BaSn$_3$ in P6$_3$/mmc
functional: phonons alone in r²SCAN, at 300 K
mean free path of electrons at 300 K in r2SCAN: 5.1 nm

AgSCN in P6$_3$mc
functional: HSE06
calculated band gap: 3.40 eV
experimental value: AgSCN (C2/c): band gap = 3.4 eV (powder, nanostructure, diffuse reflectance)

Na2Ca3CuSb3 in Amm2
functional: HSE06
energy of formation: -0.84 eV/atom

NaNbO$_3$ in Pnma
functional: r2SCAN
volume: 11.9 Å³/atom
experimental value: NaNbO3 (Pbcm): volume = 11.88 Å³/atom (diffraction)

Na$_2$TeI$_2$Cl$_4$ in Pnnm
functional: r²SCAN+rVV10
volume: 31.7 Å³/atom

Ti$_3$ReB$_6$ in Amm2
functional: PBEsol
rise of pressure for each kelvin at fixed volume and 300 K by PBEsol: 4.74 MPa/K

K$_2$SeBr$_6$ in P4/mnc
functional: HSE06
calculated band gap: 2.47 eV

Rh3PbB2 in P6/mmm
functional: r²SCAN+rVV10
energy of formation: -0.19 eV/atom

BaTe in Cmcm
functional: the Wannier-Mott model (on r²SCAN's masses and permittivity)
radius of the exciton by the Wannier-Mott model: 17.2 Å
binding energy of the exciton by the Wannier-Mott model: 0.067 eV

antifluorite Li2Se in Fm-3m
functional: r²SCAN+rVV10
volume: 17.7 Å³/atom
experimental value: volume = 18.05 Å³/atom (diffraction)

SrMg$_4$Sb$_2$Te$_2$ in P$\bar{3}$m1
functional: optB86b-vdW
density: 4.42 g/cm³
energy above competing phases: 46 meV/atom

W$_2$TcAlSi$_5$ in I4mm
functional: r2SCAN
net moment: 0.00 μB/atom